| Crystal | Space group | Case | Functional | Result | expt. |
|---|---|---|---|---|---|
| Ga$_{2}$In$_{4}$P$_{3}$Sb$_{3}$ | P3m1 | - | GGA-PBEsol | a-axis lattice constant 4.278 Å; unit-cell parameter c 21.20 Å | - |
| Lu$_{2}$MgS$_{4}$ | I4$_{1}$/amd | gallium-for-magnesium substitution, 1 in 4 | GGA-PBEsol | a-axis lattice constant 7.665 Å; unit-cell parameter c 10.81 Å; mean dopant–neighbour distance over the 4 closest atoms 2.411 Å; atomic volume change ΔΩ/Ω$_{0}$ -0.850 % | - |
| AlGaAs$_{2}$ | F$\bar{4}$3m | tin-for-aluminum substitution, 12.5% Sn | GGA-PBEsol | a-axis lattice constant 11.42 Å; mean dopant–neighbour distance over the 4 closest atoms 2.628 Å; atomic volume change ΔΩ/Ω$_{0}$ 1.927 % | - |
| FeTeS | P2$_{1}$/c | - | GGA-PBE | a-axis lattice constant 5.889 Å; unit cell dimension b 5.926 Å; unit-cell parameter c 5.969 Å; mass density 6.895 g/cm³; average nearest-neighbor distance 2.395 Å; lattice angle β of the conventional cell 94.73 ° | - |
| Ru$_{2}$NbTi | P4/mmm | - | GGA-PBE | a-axis lattice constant 3.090 Å; unit-cell parameter c 6.381 Å | - |
| epsilon-molybdenum trioxide | - | tantalum-for-molybdenum substitution, 1 in 8 | rev-vdW-DF2 | a-axis lattice constant 3.904 Å; unit cell dimension b 3.722 Å; unit-cell parameter c 7.254 Å; mean dopant–neighbour distance over the 4 closest atoms 1.926 Å; atomic volume change ΔΩ/Ω$_{0}$ 0.477 % | - |
| nickel monosilicide | Pmmn | under +0.75% of biaxial strain in the (001) plane | GGA-PBE | a-axis lattice constant 3.055 Å; unit cell dimension b 3.296 Å; unit-cell parameter c 4.700 Å | NiSi (Pmmn): a = 3.027 Å (powder XRD, on the paper's own axes) |
| AlGaN2 | R-3m | - | r²SCAN | a-axis lattice constant 2.920 Å; unit-cell parameter c 14.31 Å | - |
| In$_{3}$ScO$_{6}$ | R3 | cadmium-for-indium substitution (site 2 of 3), 8.33% Cd | GGA-PBEsol | a-axis lattice constant 5.473 Å; unit-cell parameter c 14.53 Å; mean dopant–neighbour distance over the 6 closest atoms 2.273 Å; atomic volume change ΔΩ/Ω$_{0}$ 0.515 % | - |
| poitevinite (H$_{2}$CuSO$_{5}$) | - | - | PBE+D3(BJ) | a-axis lattice constant 5.014 Å; unit cell dimension b 5.226 Å; unit-cell parameter c 7.647 Å; mass density 3.287 g/cm³; average nearest-neighbor distance 1.377 Å; average interlayer spacing 4.894 Å | a = 5.028, b = 5.15, c = 7.561 Å (single crystal, 100 K, single-crystal X-ray diffraction, on the paper's own axes) |
| Al$_{4}$Ga$_{4}$As$_{3}$Sb$_{5}$ | P1 | - | GGA-PBE | a-axis lattice constant 4.261 Å; unit cell dimension b 7.392 Å; unit-cell parameter c 14.66 Å | - |
| Y2Te2Se | - | As substituting for Te in a sheet, 1 in 14 | GGA-PBEsol | a-axis lattice constant 4.170 Å; vertical distance between the top and bottom atoms 6.948 Å; mean dopant–neighbour distance over the 3 closest atoms 2.710 Å; per-atom area change ΔA/A$_{0}$ -1.428 % | - |
| V$_{3}$Ta$_{2}$CN$_{4}$ | I4/mmm | - | GGA-PBEsol | a-axis lattice constant 2.979 Å; unit-cell parameter c 21.31 Å; mass density 10.24 g/cm³; average nearest-neighbor distance 2.046 Å; separation of the closest pair of atoms 1.903 Å | - |
| Nb$_{2}$CN | Pm | boron-for-carbon substitution (site 1 of 4), 25% B | r²SCAN | a-axis lattice constant 6.315 Å; unit cell dimension b 3.156 Å; unit-cell parameter c 8.968 Å; mean dopant–neighbour distance over the 6 closest atoms 2.269 Å; atomic volume change ΔΩ/Ω$_{0}$ 1.026 % | - |
| TaVC$_{2}$ | R$\bar{3}$m | - | GGA-PBE | a-axis lattice constant 3.078 Å; unit-cell parameter c 14.89 Å | - |
| Cd$_{5}$S$_{3}$SeTe | R3m | - | GGA-PBEsol | a-axis lattice constant 4.249 Å; unit-cell parameter c 52.28 Å; mass density 5.270 g/cm³; average nearest-neighbor distance 2.572 Å; separation of the closest pair of atoms 2.525 Å | - |